Within DFT (PBE), WIrO₅ (space group No. 38) is found to have a longest W–X distance (X = first-shell neighbor) of 2.052 Å.
Within PBE+D3(BJ), Mo₂WNbSe₈ (space group No. 156) (P = 6 GPa) is found to have a unit cell dimension a of 3.247 Å, a c-axis lattice parameter of 24.16 Å, a mass density of 8.281 g/cm^3, an average nearest-neighbor distance of 2.520 Å, a shortest Se–neighbor distance in the first coordination shell of 2.508 Å and a longest Se–X distance (X = first-shell neighbor) of 2.546 Å.
PtInAl (space group F-43m) was studied in DFT (PBEsol), where its DOS near EF (about ±0.2 eV) equals 0.380 states/eV per atom, its average electron speed at the Fermi level equals 10.88 10⁵ m/s, its isotropic shear modulus μ (Hill approximation) equals 28.90 GPa, its Young's modulus (Voigt–Reuss–Hill average) equals 80.43 GPa, its C11 equals 162.7 GPa and its C12 equals 104.4 GPa.
γ′-Fe₄C (space group No. 221) was studied in SCAN, where its DOS near EF (about ±0.2 eV) equals 0.647 states/eV per atom, its spin polarization near the Fermi level equals -58.38 % and its maximum spin magnetic moment on a single atom equals 3.099 μ_B.
Experimentally, NbLaO4 (C2/c) has a volume of 13.95 Å³/atom (diffraction). Within DFT (r2SCAN), NbLaO₄ (space group No. 115) is found to have a volume per atom of 12.6 Å³ per atom.
SnSi₂Ge₃ (space group No. 9) was studied in DFT (r2SCAN), where its enthalpy of formation equals 0.04 eV/atom.
AlB₅As₆ (space group No. 38) was studied in MACE-MPA-0+D3(BJ) (machine-learned potential) (remark: doubtful: it relaxed to a cell whose proportions differ from the given one's by over 8%), where its enthalpy of formation equals 0.51 eV/atom.
TiSiC₂ (space group No. 160) ((0001) in-plane biaxial strain of +2%, no out-of-plane cell relaxation) was studied in DFT (PBEsol), where its theoretical bandgap equals 1.26 eV.